- cubic PbZrO3 in Pm-3m, at 8 GPa: DFT-PBEsol lattice parameter along the a axis 4.084 Å, mass density 8.444 g cm⁻³, average nearest-neighbor distance ⟨d_NN⟩ 2.211 Å, shortest Zr–neighbor distance in the first coordination shell 2.042 Å, distance from Zr to its farthest first-shell neighbor 2.042 Å, relative volume variation -4.196 %; vs measured: PbZrO3 (cubic perovskite, Pm-3m) at ambient pressure: density = 7.9826 g/cm³ (520 K, X-ray density from lattice constant); PbZrO3 (cubic perovskite, paraelectric, Pm-3m) at ambient pressure: a = 4.16 Å (523 K)
- ordered In0.5Al0.5N in P3m1, #156: DFT-PBEsol lattice parameter along the a axis 3.315 Å, c-axis lattice parameter 10.85 Å, mass density 5.460 g cm⁻³, average nearest-neighbor distance ⟨d_NN⟩ 1.972 Å
- BeBrCl in Pbam, -1% uniaxial strain along [001]: PBE+D3(BJ) lattice parameter along the a axis 5.394 Å, b 10.27 Å, c-axis lattice parameter 5.284 Å, mass density 2.822 g cm⁻³, average nearest-neighbor distance ⟨d_NN⟩ 2.078 Å, shortest Br–neighbor distance in the first coordination shell 2.184 Å
- NbMoNi6 in P-6m2, #187, at 2.5 GPa: DFT-PBEsol lattice parameter along the a axis 5.023 Å, c-axis lattice parameter 4.226 Å, mass density 9.728 g cm⁻³, average nearest-neighbor distance ⟨d_NN⟩ 2.487 Å, average of the 12 shortest interatomic distances from the Ni site 2.535 Å
- Tm4Mn4Sn7 in I4/mmm, #139: DFT-PBE lattice parameter along the a axis 14.95 Å, c-axis lattice parameter 5.809 Å; vs measured: a = 14.88, c = 5.837 Å (diffraction)
- ordered Ta1.5Nb0.5O5 in Pmm2, #25: DFT-PBE lattice parameter along the a axis 3.857 Å, b 7.418 Å, c-axis lattice parameter 6.234 Å, mass density 7.408 g cm⁻³, average nearest-neighbor distance ⟨d_NN⟩ 1.938 Å
- ordered CuIn0.5Ga0.5O2 in Pnnm, #58, -1% biaxial strain in the (100) plane: DFT-PBE lattice parameter along the a axis 5.598 Å, b 11.49 Å, c-axis lattice parameter 3.155 Å, mass density 6.150 g cm⁻³, average nearest-neighbor distance ⟨d_NN⟩ 1.908 Å, shortest Cu–neighbor distance in the first coordination shell 1.844 Å
- La2FeAlO6 in P4/mmm, #123: DFT-PBEsol lattice parameter along the a axis 3.773 Å, c-axis lattice parameter 7.614 Å, mass density 6.995 g cm⁻³, average nearest-neighbor distance ⟨d_NN⟩ 2.041 Å
- Ruddlesden-Popper Sr2SnO4 in I4/mmm, #139, -1.5% biaxial strain in the (001) plane: DFT-PBE lattice parameter along the a axis 4.058 Å, c-axis lattice parameter 12.78 Å, mass density 5.648 g cm⁻³, average nearest-neighbor distance ⟨d_NN⟩ 2.158 Å, shortest O–neighbor distance in the first coordination shell 2.029 Å, distance from O to its farthest first-shell neighbor 2.100 Å; vs measured: unstrained Sr2SnO4 (K2NiF4 type, I4/mmm): a = 4.052, c = 12.58 Å
- ordered ZnGeAs0.5P1.5 in C2, #5, at 1.5 GPa: DFT-r2SCAN lattice parameter along the a axis 12.07 Å, b 5.459 Å, c-axis lattice parameter 5.478 Å, mass density 4.574 g cm⁻³, average nearest-neighbor distance ⟨d_NN⟩ 2.338 Å, shortest As–neighbor distance in the first coordination shell 2.408 Å
- Co3NiGeSi3 in R3, +1% biaxial strain in the (0001) plane: DFT-PBEsol lattice parameter along the a axis 6.336 Å, c-axis lattice parameter 7.698 Å, mass density 7.304 g cm⁻³, average nearest-neighbor distance ⟨d_NN⟩ 2.327 Å, shortest Co–neighbor distance in the first coordination shell 2.312 Å, distance from Co to its farthest first-shell neighbor 2.792 Å
- wurtzite CdSe in P6_3mc, #186, -1.6% biaxial strain in the (11-20) plane: DFT-PBEsol lattice parameter along the a axis 4.277 Å, c-axis lattice parameter 6.918 Å, mass density 5.701 g cm⁻³, average nearest-neighbor distance ⟨d_NN⟩ 2.621 Å, shortest Cd–neighbor distance in the first coordination shell 2.621 Å, distance from Cd to its farthest first-shell neighbor 2.630 Å; vs measured: unstrained CdSe (P63mc): density = 5.66 g/cm³; unstrained CdSe (wurtzite, P63mc): a = 4.3, c = 7.007 Å
- ordered Ga0.5Al1.5O3 in R-3, #148: DFT-PBEsol lattice parameter along the a axis 4.848 Å, c-axis lattice parameter 13.91 Å, mass density 4.342 g cm⁻³, average nearest-neighbor distance ⟨d_NN⟩ 1.866 Å, shortest Al–neighbor distance in the first coordination shell 1.842 Å, distance from Al to its farthest first-shell neighbor 2.007 Å
- Sn5Cd3O8 in Cm, +2.4% biaxial strain in the (001) plane: rVV10 lattice parameter along the a axis 24.08 Å, b 4.102 Å, c-axis lattice parameter 6.034 Å, mass density 5.960 g cm⁻³, average nearest-neighbor distance ⟨d_NN⟩ 2.155 Å, shortest Cd–neighbor distance in the first coordination shell 2.258 Å
- LiCo2GaO4 in C2/m, at 16 GPa: DFT-PBEsol lattice parameter along the a axis 10.65 Å, b 2.816 Å, c-axis lattice parameter 4.791 Å, mass density 6.688 g cm⁻³, average nearest-neighbor distance ⟨d_NN⟩ 1.952 Å, shortest Ga–neighbor distance in the first coordination shell 2.000 Å
- VSnS2Se2, 2D sheet, +0.75% uniaxial strain in its plane, at right angles to a shortest lattice vector: DFT-PBE lattice parameter along the a axis 3.466 Å, b 6.561 Å, average nearest-neighbor distance ⟨d_NN⟩ 2.485 Å, vertical distance between the top and bottom atoms 3.248 Å, shortest S–neighbor distance in the first coordination shell 2.407 Å, distance from S to its farthest first-shell neighbor 2.632 Å
- Zn3SSeTe in P3m1, #156, -0.75% biaxial strain in the (0001) plane: DFT-PBE lattice parameter along the a axis 4.066 Å, c-axis lattice parameter 10.08 Å, mass density 5.000 g cm⁻³, average nearest-neighbor distance ⟨d_NN⟩ 2.449 Å, shortest Zn–neighbor distance in the first coordination shell 2.344 Å, distance from Zn to its farthest first-shell neighbor 2.658 Å
- Y3Sc3InN7 in R3m, #160, -1.5% biaxial strain in the (0001) plane: DFT-PBEsol lattice parameter along the a axis 3.263 Å, c-axis lattice parameter 56.56 Å, mass density 5.869 g cm⁻³, average nearest-neighbor distance ⟨d_NN⟩ 2.305 Å, shortest In–neighbor distance in the first coordination shell 2.317 Å, distance from In to its farthest first-shell neighbor 2.318 Å
- ordered GeZr0.5Ti0.5O3 in I4mm, #107, at 10 GPa: DFT-PBEsol lattice parameter along the a axis 5.363 Å, c-axis lattice parameter 8.297 Å, mass density 5.293 g cm⁻³, average nearest-neighbor distance ⟨d_NN⟩ 1.933 Å, shortest Ti–neighbor distance in the first coordination shell 1.746 Å, distance from Ti to its farthest first-shell neighbor 1.746 Å
- ordered PtGe0.125Si0.875 in Pm, #6, -3% biaxial strain in the (100) plane: DFT-PBEsol lattice parameter along the a axis 5.809 Å, b 7.022 Å, c-axis lattice parameter 5.756 Å, mass density 12.94 g cm⁻³, average nearest-neighbor distance ⟨d_NN⟩ 2.414 Å, shortest Pt–neighbor distance in the first coordination shell 2.400 Å
- VMo4Si10 in I4/mmm, #139, at 2.5 GPa: DFT-PBEsol lattice parameter along the a axis 3.160 Å, c-axis lattice parameter 38.93 Å, mass density 6.115 g cm⁻³, average nearest-neighbor distance ⟨d_NN⟩ 2.556 Å, shortest V–neighbor distance in the first coordination shell 2.542 Å, distance from V to its farthest first-shell neighbor 2.552 Å
- SrMnTiSe4 in Imma: DFT-PBEsol lattice parameter along the a axis 7.697 Å, b 7.909 Å, c-axis lattice parameter 11.51 Å, mass density 4.801 g cm⁻³, average nearest-neighbor distance ⟨d_NN⟩ 2.556 Å, shortest Ti–neighbor distance in the first coordination shell 2.528 Å
- β-Ge3N4 in P6_3/m, #176: DFT-PBE lattice parameter along the a axis 8.157 Å, c-axis lattice parameter 3.124 Å, mass density 5.054 g cm⁻³, average nearest-neighbor distance ⟨d_NN⟩ 1.860 Å, shortest N–neighbor distance in the first coordination shell 1.858 Å, distance from N to its farthest first-shell neighbor 1.871 Å; vs measured: a = 8.028, c = 3.077 Å (β); Ge3N4 (hexagonal): density = 5.25 g/cm³ (powder, 298 K)
- Ti2AlSe4 in Fd-3m, #227, at 9 GPa: DFT-PBEsol lattice parameter along the a axis 10.25 Å, mass density 5.415 g cm⁻³, average nearest-neighbor distance ⟨d_NN⟩ 2.362 Å, d_avg (Se site to first-shell neighbours) 2.301 Å
- SeS in P1, #1, P1 order with 67% unlike pairs: PBE+D3(BJ) (remark: doubtful) lattice parameter along the a axis 4.121 Å
- C11b MoGe2, +0.5% biaxial strain in the (001) plane: DFT-PBEsol lattice parameter along the a axis 3.315 Å, c-axis lattice parameter 8.173 Å, mass density 8.919 g cm⁻³, average nearest-neighbor distance ⟨d_NN⟩ 2.665 Å, shortest Mo–neighbor distance in the first coordination shell 2.693 Å, distance from Mo to its farthest first-shell neighbor 2.761 Å; vs measured: unstrained MoGe2 (β, I4/mmm): a = 3.313, c = 8.195 Å (X-ray diffraction); unstrained MoGe2 (β, MoSi2 type, I4/mmm): density = 8.91 g/cm³ (X-ray)
- rhombohedral BaTiO3 in R3m, #160, -1.5% uniaxial strain along [0001]: DFT-PBEsol lattice parameter along the a axis 5.662 Å, c-axis lattice parameter 6.837 Å, mass density 6.121 g cm⁻³, average nearest-neighbor distance ⟨d_NN⟩ 2.072 Å, shortest Ba–neighbor distance in the first coordination shell 2.756 Å, distance from Ba to its farthest first-shell neighbor 2.854 Å; vs measured: unstrained BaTiO3 (R3m): a = 5.655, c = 6.953 Å (diffraction); unstrained BaTiO3 (phase II): density = 6.02 g/cm³ (calculated density, as from X-ray cell)
- Mg2Cd4S3Se3 in P3m1, #156, at 2 GPa: DFT-r2SCAN lattice parameter along the a axis 4.159 Å, c-axis lattice parameter 20.33 Å, mass density 4.534 g cm⁻³, average nearest-neighbor distance ⟨d_NN⟩ 2.516 Å, shortest S–neighbor distance in the first coordination shell 2.415 Å, distance from S to its farthest first-shell neighbor 2.534 Å
- ilmenite NiTiO3, +1.2% uniaxial strain along [1-100]: DFT-PBE lattice parameter along the a axis 5.105 Å, c-axis lattice parameter 13.78 Å, mass density 4.993 g cm⁻³, average nearest-neighbor distance ⟨d_NN⟩ 1.918 Å, shortest Ni–neighbor distance in the first coordination shell 2.048 Å, distance from Ni to its farthest first-shell neighbor 2.108 Å; vs measured: unstrained NiTiO3 (R-3): density = 5.08 g/cm³; unstrained NiTiO3 (ilmenite, R-3): a = 5.032, c = 13.792 Å
- HfO2 in Pca2_1, #29, +1% uniaxial strain along [100]: DFT-PBE lattice parameter along the a axis 5.320 Å, b 5.034 Å, c-axis lattice parameter 5.072 Å, mass density 10.29 g cm⁻³, average nearest-neighbor distance ⟨d_NN⟩ 2.066 Å, shortest O–neighbor distance in the first coordination shell 2.038 Å; vs measured: unstrained HfO2 (phase not stated): density = 10.2 g/cm³
- Ta2NbW3 in Cmmm, #65: DFT-r2SCAN lattice parameter along the a axis 3.225 Å, b 4.598 Å, c-axis lattice parameter 13.61 Å, mass density 16.56 g cm⁻³, average nearest-neighbor distance ⟨d_NN⟩ 2.780 Å, shortest Ta–neighbor distance in the first coordination shell 2.778 Å
- PtCo2As2 in Ibam, #72: DFT-PBE lattice parameter along the a axis 6.097 Å, b 9.295 Å, c-axis lattice parameter 5.161 Å